## cubic ScCu$_{4}$In [F-43m, no. 216]
hybrid DFT (HSE06) results
remark: doubtful: it includes the strain energy of another functional's geometry
formation energy from the elements: -0.31 eV/atom

## tetragonal LaScCo$_{4}$Ni$_{2}$C$_{2}$ [I4/mmm, no. 139]
r²SCAN+rVV10 results
remark: doubtful: the cell and its end members may not have kept one structure
excess enthalpy over a mechanical mixture of P4/mmm ScCo$_{2}$NiC and P4/mmm LaCo$_{2}$NiC: 27.31 meV/atom

## Na2RhO2F [P-3m1]
DFT-PBEsol results
single-crystal elastic constant C33: 137.4 GPa
single-crystal elastic constant C44: 50.51 GPa
Poisson's ratio (Hill): 0.256
v$_{L}$ (polycrystal): 6.008 km s⁻¹
shear sound speed (polycrystalline): 3.442 km s⁻¹
Debye temperature from elastic wave velocities: 508.7 K

## cubic Y$_{3}$GaN [Pm-3m, no. 221], uniaxially strained by -0.8% along [001]
MACE-MPA-0 (machine-learned potential) results
average volume per atom: 21.4 Å3/atom

## rhombohedral In$_{3}$Al$_{2}$P$_{3}$N$_{2}$ [R3m, no. 160]
DFT-PBEsol results
formation energy from the elements: -0.18 eV/atom

## cubic Cu$_{2}$P [Fm-3m, no. 225]
DFT-PBEsol results
formation energy from the elements: -0.12 eV/atom

## tetragonal Al$_{2}$InGa [P4/mmm, no. 123]
SevenNet-l3i5 (machine-learned potential) results
formation energy from the elements: 0.10 eV/atom

## tetragonal La$_{5}$YAu$_{4}$Zn$_{2}$ [I4mm, no. 107]
MACE-MPA-0 (machine-learned potential) results
average volume per atom: 26.3 Å3/atom

## tetragonal PdCu$_{2}$In [P4/mmm, no. 123]
DFT (r2SCAN) results
electronic density of states near the Fermi level (within about 0.2 eV): 0.366 states/eV per atom
average electron speed at the Fermi level: 7.784 10⁵ m/s
modulus of rigidity (Hill average): 44.46 GPa
Young's modulus (Voigt–Reuss–Hill average): 120.7 GPa
single-crystal elastic constant C11: 181.4 GPa
single-crystal elastic constant C12: 125.6 GPa

## trigonal Hf$_{2}$SnSe$_{6}$ [P-3m1, no. 164], (0001)-plane biaxial strain: +1.5%
optB88-vdW results
calculated E$_{g}$^dir: 1.058 eV

## tetragonal LaIrGe$_{3}$ [I4mm, no. 107]
N12 results
remark: without LO-TO splitting
highest phonon wavenumber at q = 0 (without LO–TO splitting): 265 cm⁻¹

## B3 BeTe
PBEsol+D3(BJ) results
remark: without LO-TO splitting
highest phonon wavenumber at q = 0 (without LO–TO splitting): 495 cm⁻¹
lab value: BeTe (F-43m): highest zone-centre phonon 461 cm⁻¹ (film, Raman scattering)

## rhombohedral Hf$_{2}$InS [R3m, no. 160], in the unit cell of Ti$_{2}$InS
r²SCAN+rVV10 results
electronic density of states near the Fermi level (within about 0.2 eV): 0.392 states/eV per atom
average electron speed at the Fermi level: 5.080 10⁵ m/s

## orthorhombic Mo$_{2}$N [Pmmn, no. 59]
mBEEF results
average volume per atom: 11.8 Å3/atom
lab value: Mo2N (I41/amd): volume 11.76 Å³/atom (diffraction)

## cubic WAl [Fd-3m, no. 227]
DFT-PBEsol results
ρ$_{calc}$: 11.73 g/cm³
mean nearest-neighbor separation: 2.686 angstrom
cell parameter a: 6.203 angstrom
smallest separation between any tungsten atom and another atom: 2.686 angstrom

## HgMgSe2 [Pmc21], +3.6% biaxial strain in the (001) plane
DFT (r2SCAN) results
elastic strain energy: 17.68 meV/atom
⟨σ$_{∥}$⟩ (tension positive): 2.734 GPa

## rhombohedral BeHgS4Zn2 [R3m]
HSE12 results
calculated E$_{g}$^dir: 2.379 eV

## tetragonal zircon BiVO$_{4}$
DFT-PBEsol results
formation energy from the elements: -2.05 eV/atom

## BaAlGaO4 [Cc]
hybrid DFT (HSE06) results
formation energy from the elements: -2.74 eV/atom

## zinc-blende ZnS [F-43m], -1% biaxial strain in the (111) plane
HSE06+BSE results
n(589 nm) with excitonic effects: 2.595
lab value: unstrained ZnS (zincblende, F-43m): refractive index 2.36 (single crystal, n0)

## trigonal Te [P3$_{1}$21, no. 152], uniaxially strained by +0.5% along [0001]
PET-OMat-S (machine-learned potential) results
remark: without LO-TO splitting
highest phonon wavenumber at q = 0 (without LO–TO splitting): 135 cm⁻¹
lab value: unstrained Te (crystalline tellurium, P3121): highest zone-centre phonon 142 cm⁻¹ (Raman scattering)

## hexagonal HfAgIn [P6$_{3}$/mmc, no. 194]
r²SCAN+SOC results
formation energy from the elements: -0.11 eV/atom

## orthorhombic In$_{3}$AlAs$_{3}$Sb [Pmm2, no. 25], P = 1 GPa
DFT (r2SCAN) results
min. optical phonon freq. at Γ (imag. as negative): 40.58 cm⁻¹

## rhombohedral ScInS$_{2}$ [R-3m, no. 166]
DFT-PBEsol results
single-crystal elastic constant C33: 111.0 GPa
single-crystal elastic constant C44: 28.60 GPa
Poisson's ratio (Hill): 0.257
v$_{L}$ (polycrystal): 4.736 km s⁻¹
shear sound speed (polycrystalline): 2.707 km s⁻¹
Debye temperature from elastic wave velocities: 321.5 K